Q: What does PBE give for Cu3Au-type Cu₃Pt (at 1.5 GPa)?
A: The cell volume per atom is 12.9 Å^3/atom.

Q: What does r²SCAN+D3(BJ) give for MgO?
A: The cell volume per atom is 9.1 Å^3/atom.
Experiment gives MgO (Fm-3m) a volume of 9.35 Å³/atom (300 K, diffraction).

Q: What does PBE give for Pt in Fm-3m?
A: The cell volume per atom is 15.6 Å^3/atom.
When it is measured, the volume is 15.09 Å³/atom (diffraction).

Task: estimate the PBEsol result for monoclinic Ga₂Se₃ in C2/m, #12.
Answer: cell volume per atom 22.5 Å^3/atom
Experimentally, Ga2Se3 (Cc) has a volume of 24.56 Å³/atom (diffraction).

Q: What does GFN1-xTB (tight binding) give for tetragonal B₂NP in I4̄2d, #122 (ε_biax = +1% in the (110) plane)?
A: The cell volume per atom is 8.8 Å^3/atom.

Task: estimate the LDA result for trigonal MoHfC in P3m1, #156.
Answer: cell volume per atom 13.5 Å^3/atom

Q: What does PBEsol give for rhombohedral V₃S₂ in R32, #155?
A: The cell volume per atom is 13.8 Å^3/atom.

Task: estimate the PET-OMAD-S (machine-learned potential) result for tetragonal Ca₂As in I4/mmm, #139.
Answer: cell volume per atom 26.4 Å^3/atom